First-principles data

* Ni2GeSi [Pmn21], (010) surface, 16.0 Å film: DFT-PBE N(E) within ~0.2 eV of EF 0.450 states/eV per atom
* C40 molybdenum disilicide(0001) surface, t_film = 8.8 Å: DFT-PBE surface formation energy 2.03 J/m2
* galena (PbS) [Fm-3m], (001) surface, 8.8 Å film: LAK calculated band gap 1.39 eV; vs observed: bulk PbS (NaCl type, Fm-3m): band gap = 0.42 eV
* In3AlGaN2Sb3 [Cm]: DFT-PBE N(E) within ~0.2 eV of EF 0.177 states/eV per atom
* alpha-silicon nitride [P31c, #159], Al substitutional on Si (site 1 of 2), 1 out of 12: SCAN (remark: doubtful: the moment doesn't fit the electron count, so bands are partly filled on this k-mesh) net spin magnetisation per cell 0.500 μ_B, largest single-site spin moment (m_max) 0.127 μ_B
* orthorhombic HfTiSi₂ [Pmc2₁, #26], neutral vacant Ti site, 32-site supercell: DFT-PBE N(E) within ~0.4 eV of EF 0.417 states/eV per atom
* rhombohedral cadmium tin arsenide [R-3m, #166], Al substitutional on Sn, 1 out of 7: DFT-r2SCAN (remark: doubtful: it includes the strain energy of another functional's geometry) substitution energy -0.26 eV
* orthorhombic cobalt monoboride(001) surface [Pnma, #62], t_film = 3.9 Å: DFT-PBEsol N(E) within ~0.2 eV of EF 1.159 states/eV per atom
* orthorhombic CrSnO₄(100) surface [Cmmm, #65], t_film = 13.0 Å: PET-OMat-S (machine-learned potential) surface formation energy 0.96 J/m2
* PdNi3 [Pmmm], (110) surface, 8.3 Å film: MEAM (force field) surface formation energy 1.50 J/m2
* 2H-molybdenum(IV) sulfide, Bi substitutional on Mo, 1 out of 8: DFT-PBEsol (remark: doubtful) net spin magnetisation per cell 0.000 μ_B, largest single-site spin moment (m_max) 0.000 μ_B
* orthorhombic In₃GaPSb₃ [Amm2, #38], neutral vacant Ga site, 32-site supercell: DFT (LDA) calculated electronic gap between occupied and empty levels 0.000 eV
* Fe [Fm-3m], (001) surface, 13.6 Å film: DFT-PBEsol (remark: doubtful) work function Φ 5.05 eV; vs observed: Fe (Im-3m): work function = 4.4 eV ((001) face, approximate value)
* trigonal Pb₆S₅Se(10-10) surface [P-3m1, #164], t_film = 10.9 Å: DFT-PBEsol calculated band gap 0.74 eV
* tetragonal aluminum orthophosphate [I-4, #82], neutral vacant O site, biaxial ε∥ = -1% on (001), 48 atoms/cell: DFT-PBEsol maximum host-atom displacement Δr_max 0.696 angstrom
* C54 titanium disilicide(010) surface [Fddd, #70], t_film = 8.2 Å: DFT-PBE (remark: doubtful: it includes the strain energy of another functional's geometry) surface formation energy 1.89 J/m2
* tetragonal Fe₃Co₂Ni [P4/mmm, #123]: DFT-PBE bulk modulus K 183 GPa
* hexagonal MoSSe [P-6m2, #187]: HSE06@PBE calculated largest gap near EF 1.155 eV, calculated electronic gap between occupied and empty levels 1.155 eV; vs observed: MoSSe (Janus 1H monolayer, P3m1): optical gap = 1.75 eV (monolayer, 77 K, photoluminescence)
* orthorhombic AlCu(001) surface [Pmmn, #59], t_film = 20.7 Å: PBE+D4 N(E) within ~0.2 eV of EF 0.320 states/eV per atom
* rhombohedral gallium(II) sulfide [R-3m, #166], freestanding sheet, 1 layer thick: r²SCAN+rVV10 ionization potential 6.54 eV; vs observed: GaS (P63/mmc): ionisation energy = 6.5 eV
* FeB-type manganese monoboride [Pnma, #62]: DFT-PBEsol N(E) within ~0.2 eV of EF 0.552 states/eV per atom, degree of spin polarisation around EF 29.48 %, largest single-site spin moment (m_max) 1.742 μ_B
* tetragonal SrHfSb₆ [P4/mmm, #123]: PET-OMat-S (machine-learned potential) volume per atom 27.3 Å^3/atom
* trigonal silver aluminium telluride [P3m1, #156]: PET-MAD-S 1.6 (machine-learned potential) Voigt–Reuss–Hill shear modulus 9.19 GPa, aggregate Young's modulus Y (VRH) 25.76 GPa, elastic constant C11 59.54 GPa, elastic constant C12 37.28 GPa, elastic constant C13 30.31 GPa, elastic constant C33 76.69 GPa
* monoclinic TiWGa₆(010) surface [C2/m, #12], t_film = 7.6 Å: DFT-PBE surface formation energy 1.29 J/m2
* FeSiO3 [C2/c], (001) surface, 9.9 Å film: PBE0 ionization potential 6.27 eV
* cubic CsKO(110) surface [F-43m, #216], t_film = 4.7 Å: HSE06@PBE calculated band gap 2.28 eV
* monoclinic BiSb₃Te₆ [Cm, #8], freestanding sheet, 2-layer stack: PBE+D3(BJ) CBM depth below vacuum 4.30 eV
* orthorhombic HfZrTiN₃ [Imm2, #44]: PET-MAD-S 1.6 (machine-learned potential) bulk modulus K 224 GPa
* zinc blende indium(III) antimonide(110) surface [F-43m, #216], t_film = 9.4 Å: DFT (LDA) CBM depth below vacuum 4.16 eV; vs observed: electron affinity = 4.59 eV (single crystal, (110) face, photoelectric threshold minus gap)
* orthorhombic PtPdSi₂(100) surface [Pmn2₁, #31], t_film = 5.3 Å: DFT-PBE N(E) within ~0.2 eV of EF 0.413 states/eV per atom
* Ge2PbC3 [P3m1], neutral Cu interstitial, 24-atom cell: DFT-r2SCAN maximum host-atom displacement Δr_max 0.375 angstrom
* In, (0001) film, about 8 Å thick, with Ag for the outermost In: DFT-r2SCAN N(E) within ~0.2 eV of EF 0.346 states/eV per atom